First-principles data

When MgCuIn$_2$ (space group P4mm, tetragonal) is calculated with r2SCAN, the atomic volume is 20 Å3/atom.

When K$_2$CeMgTe$_4$ (space group P2/m, monoclinic) is calculated with r²SCAN+rVV10, the atomic volume is 34 Å3/atom.

We ran r²SCAN+U on rubidium hexachlorouranate(IV) (space group C2/m, no. 12) and found that its atomic volume is 33 Å3/atom.

When ZrCo3Si2 (space group P6/mmm) is calculated with r2SCAN, the atomic volume is 13 Å3/atom.

We ran r²SCAN+rVV10 on Ag$_5$CuBr$_8$ (space group I$\bar{4}$, tetragonal) and found that its atomic volume is 26 Å3/atom.

We ran r²SCAN+U on FeWO$_4$ (space group Cmmm, orthorhombic) and found that its atomic volume is 11 Å3/atom. When FeWO4 (P2/c) is measured, the volume is 11.31 Å³/atom (diffraction).

When Cr(Se$_2$O$_5$)(SeO$_4$) (space group Cc, monoclinic) is calculated with r2SCAN, the atomic volume is 15 Å3/atom.

We ran r2SCAN on Ca$_3$CuAu (space group C2/m, monoclinic) and found that its atomic volume is 27 Å3/atom.

We ran r²SCAN+U on SrPu$_3$V$_4$O$_{16}$ (space group P$\bar{4}$m2, tetragonal) and found that its atomic volume is 14 Å3/atom.

When La$_4$MgPt (space group F$\bar{4}$3m, cubic) is calculated with r2SCAN, the atomic volume is 32 Å3/atom.

We ran r2SCAN on La2MgRuC (space group P4/mmm) and found that its atomic volume is 23 Å3/atom.

When ScCuAu (space group I4mm, tetragonal) is calculated with r2SCAN, the atomic volume is 17 Å3/atom.

We ran r2SCAN on BaRhPtGe$_2$ (space group I$\bar{4}$m2, tetragonal) and found that its atomic volume is 22 Å3/atom.

We ran r2SCAN on SrAg$_2$F$_6$ (space group Cmcm, orthorhombic) and found that its atomic volume is 16 Å3/atom.

When CaMn$_2$(P$_2$O$_7$)$_2$ (space group P1, triclinic) is calculated with r²SCAN+U, the atomic volume is 13 Å3/atom.

We ran r²SCAN+rVV10 on CsRb$_2$Np$_3$S$_8$ (space group R3m, rhombohedral) and found that its atomic volume is 33 Å3/atom.

When PbLa$_2$Cl$_8$ (space group C2/m, monoclinic) is calculated with r²SCAN+rVV10, the atomic volume is 25 Å3/atom.

When MgAl$_2$Si$_2$ (space group P$\bar{3}$m1, trigonal) is calculated with r2SCAN, the atomic volume is 19 Å3/atom.

When SrIrGe2 (space group Cmcm) is calculated with r2SCAN, the atomic volume is 21 Å3/atom.

When CeTiO$_4$ (space group P2/c, monoclinic) is calculated with r2SCAN, the atomic volume is 12 Å3/atom.

We ran r2SCAN on Ca2Mg3Rh2 (space group C2/m) and found that its atomic volume is 22 Å3/atom.

We ran r²SCAN+rVV10 on KIn$_3$Cl$_6$ (space group P2$_1$/c, monoclinic) and found that its atomic volume is 29 Å3/atom.

When Y$_{16}$Se$_{16}$F$_{15}$ (space group Pm, monoclinic) is calculated with r2SCAN, the atomic volume is 22 Å3/atom.

When LiAc$_2$RhO$_6$ (space group C2/m, monoclinic) is calculated with r2SCAN, the atomic volume is 12 Å3/atom.